Computed values

DFT (r2SCAN) gives the (010) Pt2Mo-type Ni2V surface [Immm, #71] (slab thickness = 3.5 Å) a D(E) averaged from about 0.2 eV below to about 0.2 eV above E_F of 1.893 states/eV per atom.
HSE06+D3(BJ) gives metacinnabar (HgS) a computed widest band gap in the vicinity of the Fermi level of 0.528 eV and a computed HOMO-LUMO energy gap ΔE_HL of 0.528 eV. Experimentally, HgS (F-43m) has an optical gap of 0.54 eV (film, absorption edge from transmission and reflection).
PBE+D3(BJ) gives a sheet of NbSSe [P3m1] (1 layer) (remark: doubtful) a WF of 4.81 eV.
PET-OMAD-S (machine-learned potential) gives a Cd_Au center (site 1 of 3) in Au5CuSn6 [C2/m, #12] (site fraction 1/15) a substitutional energy of 0.62 eV.
DFT (PBEsol) gives hcp La an a of 3.668 Å, a unit cell dimension c of 5.966 Å, a density ρ of 6.637 g/cm^3, a mean nearest-neighbor separation of 3.658 Å and a minimum interatomic distance of 3.658 Å. When La (α, P63/mmc) is measured, the density is 6.17 g/cm³ (300 K).
PET-OMAD-S (machine-learned potential) gives a 2D form of Pt2S3Se5Sn2 a mixing energy relative to isostructural SnPtS4 and SnPtSe4 sheets of 13.70 meV atom⁻¹.
DFT (PBEsol) predicts that Al2GaInO8Zn2 [C2/m, #12] has an energy of mixing ΔE_mix (reference states: ZnInAlO4 and ZnGaAlO4, both in space group Imma) of 5.782 meV atom⁻¹.
PET-MAD-S 1.6+D3(BJ) (machine-learned potential) gives a neutral V_Sb center (next to 2 Se and 4 Te) in Sb4Se3Te3 [P-1, #2] (30-atom cell, chemical potentials of the pure elements) an E_f of 1.26 eV.